Calculations on Y₆ScInN₈ in P2/m, #10 (+1.6% [100] uniaxial strain) with DFT (r2SCAN) yield a longest distance from Sc to its first shell of neighbours of 2.393 Å and a mean transverse strain of -0.338 %.
Calculations on CoAu₆ in R3̄m, #166 with EAM (force field) yield a bulk modulus of 171 GPa.
Calculations on Ag₂MnSiS₄ in I4̄2m, #121 (spin spiral with a rotation angle of 120°) with LDA+U yield a largest spin moment on one atom of 4.444 μB and an energy relative to the parallel start of -3.660 meV per Mn atom.
With LDA+SOC, we obtain for MnPd4CuGa2 in P4/mmm a computed band gap of 0.00 eV.
Calculations on cubic SrHfO₃ with hybrid DFT (HSE06) yield a computed smallest direct gap of 5.683 eV. Experiment gives SrHfO3 (Pnma) a band gap of 6.1 eV (film, spectroscopic ellipsometry).
Calculations on CaMoO₄ in P4/nbm, #125 with DFT (r2SCAN) yield a formation energy of -2.75 eV per atom. Experiment gives CaMoO4 (powellite, tetragonal, I41/a) a formation enthalpy of -1546 kJ/mol (298 K).
With r2SCAN+rVV10+SOC, we obtain for Nb₃Ru₄Ti in I4/mmm, #139 a density of states within about 0.2 eV of the Fermi level of 0.876 states/eV per atom.
With MVS, we obtain for Ag2HgSiSTe3 in Cm a mean electron effective mass of 0.21 electron masses.